Simulation summary

Crystal & Space group & System & Functional & Remark & Result & experimental value \\
\hline
Hf$_{4}$NbC$_{5}$ & C2/m & neutral carbon vacancy (site 1 of 3), vs. pure elements, 30 atoms/cell & DFT-PBEsol & doubtful: it relaxed to a cell whose proportions differ from the given one's by over 8% & ΔE$_{f}$ 1.21 eV & - \\
Ga$_{2}$Al$_{3}$N$_{4}$P & R3m & arsenic at the nitrogen position (site 3 of 4), 1-in-12 replacement & HISS & - & DOS near E$_{F}$ (about ±0.4 eV) 0.020 states/eV per atom & - \\
β-bismuth orthotantalate & - & - & rev-vdW-DF2 & - & theoretical widest DOS gap near the Fermi level E$_{F}$ 2.960 eV; theoretical energy gap between occupied and unoccupied states 2.960 eV & band gap 2.77 eV (powder, UV-visible diffuse reflectance) \\
In$_{4}$Ga$_{2}$PAs$_{5}$ & Pm & neutral arsenic-on-gallium antisite (site 1 of 2), vs. pure elements, 24 atoms/cell & DFT-r2SCAN & - & ΔE$_{f}$ 2.14 eV & - \\